We ran DFT (r2SCAN) on Rb2Te (space group P4/nmm) and found that its lowest ω$_{opt}$(Γ) (< 0 if imaginary) is 31.92 cm-1.
We ran DFT (r2SCAN) on V4Rh4ZnIn3 (space group I4mm) and found that its density is 8.858 g/cm³, its mean distance to the closest neighbouring atom is 2.624 Å, its cell length a is 4.178 Å, its cell parameter along the c axis is 22.02 Å, its average nearest-neighbor distance around Zn (CN = 14) is 3.153 Å and its average nearest-neighbor distance around In (CN = 14) is 3.192 Å.
When Au$_{2}$In$_{2}$SnSb (space group No. 160) is calculated with r2SCAN+SOC, the N(E) within ~0.2 eV of E$_{F}$ is 0.309 states/eV per atom.
When Ag$_{2}$CdI$_{4}$ (space group No. 121) is calculated with DFT (PBEsol), the lowest ω$_{opt}$(Γ) (< 0 if imaginary) is 32.41 cm-1, the ε$_{∞}$ (isotropic average) is 5.077, the long-wavelength index of refraction (isotropic average) is 2.253 and the double refraction (n$_{e}$ − n$_{o}$) is 0.006.
We ran DFT (r2SCAN) on Sc$_{2}$SbSe (space group No. 123) and found that its product of resistivity and electron mean free path in the ab plane is 17.18 10⁻¹⁶ Ω m² and its c-axis resistivity scaling figure of merit (ρ$_{0λ}$) is 16.55 10⁻¹⁶ Ω m².
We ran DFT (PBEsol) on TiNiCuAl (space group P63mc) and found that its lowest ω$_{opt}$(Γ) (< 0 if imaginary) is 110.1 cm-1, its phonon-limited basal-plane resistivity at 300 K is 44.61 μΩ·cm, its c-axis electron-phonon resistivity at 300 K is 82.19 μΩ·cm, its electron-phonon coupling constant λ is 0.323 and its average distance an electron travels between collisions at 300 K is 4.326 nm.
We ran hybrid DFT (HSE06) on Ta$_{2}$SiGe$_{3}$ (space group No. 156) and found that its theoretical bandgap is 0.00 eV. In experiments on TaGe1.5Si0.5 (alloy), the band gap is 0 eV (metallic, no gap).
When HfRuIrAl (space group No. 216) is calculated with MACE-MPA-0 (machine-learned potential), the VRH shear modulus G is 99.48 GPa, the Young's modulus (Voigt–Reuss–Hill average) is 261.1 GPa, the C$_{11}$ is 334.2 GPa, the C$_{12}$ is 180.4 GPa, the C$_{44}$ is 118.2 GPa and the polycrystalline Poisson's ratio ν (Hill average) is 0.312.
When InGaAlP$_{3}$ (space group No. 186) is calculated with DFT (r2SCAN), the conduction-band effective mass is 0.32 mₑ.
When W$_{3}$Ru (space group No. 221) is calculated with DFT (r2SCAN), the density is 17.55 g/cm³, the mean distance to the closest neighbouring atom is 2.795 Å, the cell length a is 3.953 Å and the average Ru-site bond length (12 nearest neighbors) is 2.795 Å.
When Mg$_{2}$ZnCdPt$_{2}$O$_{8}$ (space group No. 44) (ε_[010] = -0.5%, uniaxial) is calculated with DFT (r2SCAN), the largest Mg–ligand distance in the first coordination shell is 2.140 Å and the strain averaged over the two transverse directions is 0.184 %.
We ran HSEsol on TiWN (space group No. 157) and found that its N(E) within ~0.2 eV of E$_{F}$ is 0.299 states/eV per atom.
When Zn$_{5}$S$_{2}$Se$_{3}$ (space group No. 44) is calculated with DFT (r2SCAN), the lowest ω$_{opt}$(Γ) (< 0 if imaginary) is 56.43 cm-1.
When Sc$_{2}$TeSe$_{3}$ (space group No. 1) is calculated with DFT (r2SCAN) (remark: doubtful: the gap is so narrow that the bands may be inverted), the conduction-band effective mass is 0.47 mₑ.
When Pt$_{2}$Te$_{2}$ClF$_{3}$ (space group No. 1) is calculated with vdW-DF3-opt1, the E$_{f}$ is -1.03 eV per atom.
We ran PET-OMat-S (machine-learned potential) on KBaTa$_{2}$O$_{6}$ (space group No. 225) and found that its volume is 13.6 A^3/atom.
When ScAlO3 (space group R-3) is calculated with TASK, the theoretical lowest direct bandgap is 5.799 eV.
When Hf$_{2}$C (space group No. 136) is calculated with DFT (PBEsol), the phonon-limited basal-plane resistivity at 300 K is 30.09 μΩ·cm, the c-axis electron-phonon resistivity at 300 K is 20.10 μΩ·cm, the electron-phonon coupling constant λ is 0.356 and the average distance an electron travels between collisions at 300 K is 5.374 nm.
When NiCoGe$_{2}$Si$_{2}$ (space group No. 160) is calculated with SevenNet-l3i5 (machine-learned potential), the E$_{f}$ is -0.32 eV per atom.
We ran DFT-LDA on 1T-TiTe2 (space group P-3m1) (+1% uniaxial strain along [1-100]) and found that its volume is 25.5 A^3/atom. Experimentally, unstrained TiTe2 (P-3m1) has a volume of 26.76 Å³/atom (diffraction).
We ran PET-OMat-S (machine-learned potential) on ScSi$_{2}$ (space group No. 11) (same cell size and shape as TiSi$_{2}$) and found that its lowest ω$_{opt}$(Γ) (< 0 if imaginary) is 197.3 cm-1.
When KLa$_{2}$NbO$_{6}$ (space group No. 12) ((001) in-plane biaxial strain of +2%) is calculated with DFT (r2SCAN) (remark: without LO-TO splitting), the highest-frequency Γ mode without LO–TO splitting is 789 cm-1.
When Pb$_{2}$ZnS$_{3}$ (space group No. 12) is calculated with DFT (PBEsol), the VRH shear modulus G is 20.00 GPa, the Young's modulus (Voigt–Reuss–Hill average) is 52.75 GPa, the polycrystalline Poisson's ratio ν (Hill average) is 0.319, the longitudinal sound speed in the polycrystalline material is 3.268 km/s and the shear sound speed (polycrystalline) is 1.686 km/s.
When Ti$_{8}$ZnPt$_{3}$ (space group No. 12) is calculated with SevenNet-l3i5 (machine-learned potential), the volume is 16.0 A^3/atom.